DFT results

## AgCuN2O4 (C2/m)
HSE06 results
calculated bandgap: 1.77 eV

## CrAsO4 (I4_1md)
PBE0 results
calculated bandgap: 2.97 eV

## intermetallic Ce2FeRu3 (R-3m)
r2SCAN results
calculated bandgap: 0.00 eV

## Ba2BiFeO6 (barium bismuth iron oxide) (R-3m)
r2SCAN+U results
calculated bandgap: 0.00 eV

## Cu2Mg4TiO8 (copper magnesium titanium oxide) (I4/mmm)
r2SCAN+rVV10 results
calculated bandgap: 0.00 eV

## MgSiF6 (R-3)
DD-r2SCANH results
calculated bandgap: 15.12 eV

## LuBiCl6 (lutetium bismuth chloride) (Amm2)
HSE06 results
calculated bandgap: 4.13 eV

## NiN2H6Cl2 (C2/m)
r2SCAN+rVV10 results
calculated bandgap: 2.17 eV

## CsLiWO4 (cesium lithium tungsten oxide) (I-4)
r2SCAN0 results
calculated bandgap: 7.33 eV

## Cr2F5 (chromium fluoride) (C2/c)
PBE results
calculated bandgap: 0.67 eV

## CrAs2O7 (C2)
r2SCAN results
calculated bandgap: 0.27 eV

## LaH2S2I (P2_1/m)
HSE06 results
calculated bandgap: 3.40 eV

## beta-MoTe2
HSE06 results
calculated bandgap: 0.00 eV
experimental value: MoTe2 (P21/m): band gap = 0.01 eV (film, 1 layer, Arrhenius fit of resistance near charge neutrality)

## TiBa2SiO6 (P2_1/m)
r2SCAN+U results
calculated bandgap: 4.14 eV

## Y5Pd2In4 (Pbam)
r2SCAN results
calculated bandgap: 0.00 eV

## TiCoBe3 (P4/mmm)
r2SCAN results
calculated bandgap: 0.00 eV

## MnFeF6 (manganese iron fluoride) (P2_1/c)
r2SCAN+U results
calculated bandgap: 1.59 eV

## BiN (bismuth nitride) (P4/nmm)
HSE06 results
calculated bandgap: 0.20 eV

## TlBiI4 (P2/c)
HSE06 results
calculated bandgap: 2.55 eV

## Hg4O3Br (P-1)
HSE06 results
calculated bandgap: 1.64 eV

## LaBa2SbO6 (R-3)
HSE06 results
calculated bandgap: 5.94 eV

## Sr3SiH2 (Pnma)
DD-r2SCANH with spin-orbit coupling results
calculated bandgap: 1.13 eV

## Li2CO3 (C222_1)
PBE0 results
calculated bandgap: 8.24 eV
experimental value: Li2CO3 (C2/c): optical gap = 7.5 eV (roughly, between 7.1 and 7.6 eV by the onset's assumed shape, at 295 K, by reflection electron energy loss spectroscopy)

## intermetallic BaGaSn (P-6m2)
r2SCAN results
calculated bandgap: 0.00 eV